First-principles data

MgZn7S5Se3 [Cm], neutral Zn vacancy (site 5 of 7), 32-atom cell, from the pure elements by DFT-LDA (remark: doubtful: it includes the strain energy of another functional's geometry) → ΔEf 3.9 eV
SiP [No. 166], 2D form, 3 layers by vdW-DF2 → calculated energy band gap 1.1 eV; vs measured: bulk SiP (Cmc21): band gap 1.71 eV
HfNb₂Ti₃C₆ [No. 12], neutral vacancy on the Ti sublattice (site 1 of 2), 36-atom cell by r2SCAN meta-GGA → near-Fermi-level density of states (DOS, window half-width ≈ 0.4 eV) 0.239 states/eV per atom
FrVTe2 [C2/c], (001) surface, 11.3 Å film by r²SCAN+D3(BJ)-ATM → vacuum work function 4.1 eV
ScHfMo4 [F-43m] by DFT-LDA → near-Fermi-level density of states (DOS, window half-width ≈ 0.4 eV) 0.833 states/eV per atom
Au₂Ag₂SnBi(100) [No. 107], 6.2 Å film by r²SCAN+SOC (remark: doubtful: it includes the strain energy of another functional's geometry) → specific surface energy 0.7 J m-2
PbCdSe₂ [No. 12], Li substituting for Pb (site 1 of 2), 1 in 12 by r2SCAN meta-GGA → ΔE_sub -0.6 eV
TiRhCuAl [No. 216], Zn substituting for Al, 1 in 8 by r2SCAN meta-GGA → a-axis length 6.044 Å, ⟨dNN⟩ (dopant site, 8-fold coordination) 2.638 Å, volume change per atom -0.144 %
Ba2Cd2Sb3 [C2/m], neutral Cd vacancy (site 2 of 2), 28-atom cell by DFT (PBEsol) (remark: doubtful: it relaxed to a cell whose proportions differ from the given one's by over 8%) → near-Fermi-level density of states (DOS, window half-width ≈ 0.4 eV) 0.397 states/eV per atom
HoIn3 [Pm-3m] by PBEsol+SOC → near-Fermi-level density of states (DOS, window half-width ≈ 0.2 eV) 1.173 states/eV per atom, maximum atom-resolved spin moment 3.389 μB, largest orbital moment magnitude on any atom 3.784 μB; vs measured: ordered moment 9 μB (for Ho, ground-state magnetic structure)
LuF₃ [No. 221], neutral Li interstitial, 32-atom cell, Lu-rich by DFT (PBEsol) → ΔEf 0.9 eV
Os₂B₃(101̄0) [No. 194], 5.1 Å film by DFT-LDA (remark: doubtful) → near-Fermi-level density of states (DOS, window half-width ≈ 0.2 eV) 0.455 states/eV per atom
CsRbAu₂O₂ [No. 71] by DFT (PBEsol) → shear modulus (VRH average) 10.86 GPa, Young's modulus (Voigt–Reuss–Hill average) 28.77 GPa, highest Gamma-point phonon wavenumber of the calculated cell 545.6 cm⁻¹, excess enthalpy over a mechanical mixture of I4/mmm RbAuO and I4/mmm CsAuO 5.008 meV/atom, Poisson's ratio (Voigt–Reuss–Hill average) 0.324, vL (polycrystal) 2.415 km s⁻¹
Fe₃Pt₂Ni(100) [No. 12], 12.8 Å film by TASK → near-Fermi-level density of states (DOS, window half-width ≈ 0.2 eV) 0.624 states/eV per atom, spin polarization P close to the Fermi level -52.61 %, maximum atom-resolved spin moment 3.346 μB
Ga₂PBi(110) [No. 122], 8.3 Å film by WC (remark: doubtful: it includes the strain energy of another functional's geometry) → specific surface energy 0.6 J m-2
BaLaFeBiO₆ [No. 8] by r2SCAN meta-GGA → near-Fermi-level density of states (DOS, window half-width ≈ 0.4 eV) 0.121 states/eV per atom, spin polarization P close to the Fermi level -10.75 %, maximum atom-resolved spin moment 3.823 μB